Calculated properties

Crystal & Symmetry & System & Method & Remark & Result & lab value \\
\hline
AlBN2 & P3m1 & - & HSE06 & - & calculated Eg (direct) 6.598 eV & - \\
Ti2Co2Cu2InAl & P-4m2 & - & r2SCAN & - & density of states within about 0.2 eV of the Fermi energy 0.869 states/eV per atom & - \\
MgCdScN (magnesium cadmium scandium nitride) & P2/m & - & r²SCAN+rVV10 & - & calculated band gap 0.00 eV & - \\
Sr3Sc2HfO9 & P-3m1 & - & PBEsol & - & density of states within about 0.4 eV of the Fermi energy 0.724 states/eV per atom & - \\
C2H2Cl4 & P2_1/c & - & rMS-RPBEl & doubtful & hole eff. mass (directional harmonic avg.) 3.108 m_0 & - \\
intermetallic Pt5ZnAl2 & Cmmm & - & r²SCAN+rVV10 & doubtful: it includes the strain energy of another functional's geometry & E_f -0.83 eV atom⁻¹ & - \\
naphthalene (C10H8) & - & at p = 1.5 GPa & HSE06+D3(BJ) & doubtful: the cell isn't fully relaxed & calculated band gap 3.76 eV & C10H8 (P21/c) at ambient pressure: band gap = 5.0 eV (lower end of the quoted range of measured gaps) \\
Y2IrPd3 & R-3m & at 4 GPa & LDA & - & density of states within about 0.2 eV of the Fermi energy 0.762 states/eV per atom & - \\